Computed values

Within PBEsol, Se3 Sn1 Te1 Zn3 (Pm) is found to have a volume of 26 Å³ per atom.
Ta4GeSi (I422) was studied in r2SCAN, where its volume equals 16 Å³ per atom.
Sr2ZnO2Br2 (C2/m) was studied in r²SCAN-L, where its volume equals 22 Å³ per atom.
C4 Hf1 Ta3 (Cmmm) was studied in r²SCAN-L, where its volume equals 11 Å³ per atom.
Within r2SCAN, As1 Ba1 O6 Sc1 Sr1 (F-43m) is found to have a volume of 12 Å³ per atom.
Ge1 K2 Mg1 O4 (I-4) was studied in SevenNet-l3i5 (machine-learned potential), where its volume equals 16 Å³ per atom.
Ag1 Bi1 Br6 Cs2 (Fm-3m) (at 4 GPa) was studied in PBEsol, where its volume equals 31 Å³ per atom.
As1 O1 Sc1 Zn1 (R-3m) was studied in r2SCAN, where its volume equals 16 Å³ per atom.
Hg1 Rb2 Se1 (Fm-3m) was studied in mBEEF, where its volume equals 37 Å³ per atom.
Within HISS, Bi1 Br2 Ca1 Cl1 Pb2 (P4/mmm) is found to have a volume of 35 Å³ per atom.
ordered Hg0.5Cd0.5S0.5Se0.5 (P6_3mc) was studied in r2SCAN, where its volume equals 27 Å³ per atom.
Within r2SCAN, ordered Sn0.2Si0.4Ge0.4 (Cm) is found to have a volume of 24 Å³ per atom.
Within r2SCAN, Au2 Sr1 (Fd-3m) is found to have a volume of 23 Å³ per atom. Measurements on Au2 Sr1 (Imma) find a volume of 24.15 Å³/atom (diffraction).
ordered Hg0.2Cd0.8Se0.2Te0.8 (R3m) (biaxial ε_∥ = -0.75%, (0001) plane) was studied in LDA, where its volume equals 32 Å³ per atom.
MnPt5 (Cmmm) (-1% biaxial strain in the (010) plane) was studied in r2SCAN, where its volume equals 15 Å³ per atom.
Within MS1, Si7C (P-4m2) is found to have a volume of 17 Å³ per atom.
Within LDA, zinc blende Si0.5Ge0.5 (under uniaxial strain of +1.2% in the [001] direction) is found to have a volume of 21 Å³ per atom.
Cd2 Mg3 Te6 Zn1 (P-4m2) was studied in r2SCAN, where its volume equals 33 Å³ per atom.
Al1 B4 N5 (I-4) (at 6 GPa) was studied in GFN1-xTB (tight binding), where its volume equals 7 Å³ per atom.
Within r2SCAN, C5 Si3 Ti1 W1 (P3m1) is found to have a volume of 11 Å³ per atom.
Within r2SCAN, La2YTi (Pmmm) is found to have a volume of 30 Å³ per atom.
Within HSE06, Cu3 Pt1 Rh2 (P3m1) is found to have a volume of 13 Å³ per atom.
Within PBEsol, Sc4InAlN6 (Amm2) is found to have a volume of 11 Å³ per atom.
Within LDA, N3 Ta1 V2 (R32) is found to have a volume of 9 Å³ per atom.